{"compound": "C2LaY", "space_group": "Pmn21", "method": "GGA-PBEsol", "average volume per atom [Å³ per atom]": 20}
{"compound": "Ca5MgNaNi3O12", "space_group": "C2", "method": "r²SCAN", "formation energy per atom [eV per atom]": -2.3}
{"compound": "Ba2Co2O5", "space_group": "Pnma", "method": "r²SCAN+U", "largest altermagnetic splitting between spin-up and spin-down bands [eV]": 0.08, "avg. altermagnetic splitting ΔE_avg [eV]": 0.013, "E(lowest non-altermagnetic order) − E(lowest altermagnetic order) [meV per magnetic atom]": 112.2}
{"compound": "As2Ge2Te5", "space_group": "P-3m1", "method": "vdW-DF3-opt2", "formation energy per atom [eV per atom]": 0.0}
{"compound": "O3SiV", "space_group": "C2/c", "system": "double counting: following, bands: r2scan, kelvin: 600", "method": "r²SCAN+DMFT at 600 K", "magnetic-ion contribution to the states at the poorer edge of the DMFT gap (0 if there is no gap or a wide band sets it) [%]": 0.00}
{"compound": "MoNbS5Zr", "space_group": "P1", "method": "r²SCAN+rVV10", "formation energy per atom [eV per atom]": -1.4}
{"compound": "Ag3F6MnNO3", "space_group": "P1", "system": "start: HSE06", "method": "derived from spin-polarised G0W0@HSE06", "ΔEg (G₀W₀ − HSE06) [eV]": 1.58}
{"compound": "Be3P2", "space_group": "I41/acd", "method": "HSE", "calculated band gap [eV]": 1.5}
{"compound": "AuSbSr", "space_group": "I41md", "method": "r²SCAN+rVV10", "average volume per atom [Å³ per atom]": 28, "lab value": "AuSbSr (P63/mmc): volume = 27.40 Å³/atom (diffraction)"}
{"compound": "Cr4La4O11", "space_group": "Pm", "method": "r²SCAN+U", "rigidity modulus [GPa]": 85, "tensile modulus [GPa]": 217}
{"compound": "B4ClIO8Pr2", "space_group": "P1", "method": "HSE", "remark": "4f levels left out", "calculated smallest direct gap [eV]": 5.12}
{"compound": "N4SiTi2", "space_group": "Pm", "method": "r²SCAN", "formation energy per atom [eV per atom]": -1.5}
{"compound": "Al5CoFe4", "space_group": "P4/m", "method": "r²SCAN", "mass density [g/cm^3]": 5.63, "formation energy with respect to competing phases [meV per atom]": 37, "crystal binding energy relative to isolated atoms [eV per atom]": 4.40, "electronic density of states at the Fermi level N(EF) [per eV per atom]": 0.21}
{"compound": "BaMg2Sb2", "space_group": "P-3m1", "method": "r²SCAN", "formation energy per atom [eV per atom]": -1.0}
{"compound": "Ga3In2N5", "space_group": "P3m1", "method": "r²SCAN", "calculated band gap [eV]": 0.2, "lab value": "Ga3In2N5 (alloy, P63mc): band gap = 2.05 eV (film, optical transmission)"}
{"compound": "AlCoMn", "space_group": "P4mm", "method": "r²SCAN", "remark": "the magnetic order is undecided", "magnetic moment per atom [μ_B/atom]": 0.0}
{"compound": "Cu4TaO4", "space_group": "P1", "method": "r²SCAN", "formation energy with respect to competing phases [meV per atom]": 47}
{"compound": "Be3Mn12Nb8Zn(20-1) slab", "space_group": "P2/m", "system": "spin-restricted", "method": "GGA-PBEsol", "surface energy σ [J/m^2]": 3.3}
{"compound": "F6MgSi", "space_group": "P-31c", "method": "G0W0 with the Bethe-Salpeter equation (from r²SCAN)", "calculated optical band gap (G0W0-BSE) [eV]": 12.05, "lowest zero-momentum exciton energy EX (G0W0/BSE) [eV]": 12.09, "calculated excitonic binding energy entering the optical bandgap [eV]": 1.70}
{"compound": "Ba3MoS6", "space_group": "P1", "method": "r²SCAN", "average volume per atom [Å³ per atom]": 29}
{"compound": "As8Ba11Fe6O38", "space_group": "C2", "method": "r²SCAN", "formation energy per atom [eV per atom]": -2.2}
{"compound": "Bi2SbSe5", "space_group": "C2/m", "method": "r²SCAN+rVV10", "mass density [g/cm^3]": 6.73, "formation energy with respect to competing phases [meV per atom]": 44, "crystal binding energy relative to isolated atoms [eV per atom]": 3.00}
{"compound": "spinel ZnCr2S4", "space_group": "Fd-3m", "method": "HSE06 fit to orders, Monte Carlo", "Curie temperature TC from exchange parameters fitted to HSE06 energies of magnetic configurations [K]": 49}
{"compound": "CaCl2F8", "space_group": "I422", "method": "r²SCAN", "mass density [g/cm^3]": 2.76, "formation energy with respect to competing phases [meV per atom]": 58, "crystal binding energy relative to isolated atoms [eV per atom]": 2.65}
{"compound": "O3PbTc", "space_group": "Imma", "method": "HSE", "calculated band gap [eV]": 2.5}
{"compound": "BaGa2GeSe6", "space_group": "P32", "system": "spin-restricted", "method": "r²SCAN", "formation energy per atom [eV per atom]": -1.0}
{"compound": "Fe2ScSi2Sm", "space_group": "P4/nmm", "method": "r²SCAN", "average volume per atom [Å³ per atom]": 17}
{"compound": "FeO4Si", "space_group": "C2/c", "system": "double counting: following, bands: pbesol, kelvin: 600", "method": "PBEsol+DMFT at 600 K, paramagnetic", "paramagnetic DFT+DMFT gap [eV]": 1.1, "largest PM-state long-lived site magnetic moment along one axis calculated with DMFT [μB]": 3.87, "maximum DMFT instantaneous local moment √⟨m_z²⟩ [μB]": 3.98}
{"compound": "BaCdAs2", "space_group": "Imm2", "system": "(121) surface", "method": "r²SCAN", "surface energy σ [J/m^2]": 0.6}
{"compound": "CuFeO(AsO4)", "space_group": "C2/c", "method": "HSE", "calculated band gap [eV]": 3.4}
{"compound": "Sn2V2Zn", "space_group": "P4/nmm", "method": "r²SCAN", "average volume per atom [Å³ per atom]": 19}
{"compound": "Cu2O6SeSi", "space_group": "P1", "method": "r²SCAN+rVV10", "magnetic moment per atom [μ_B/atom]": 0.0}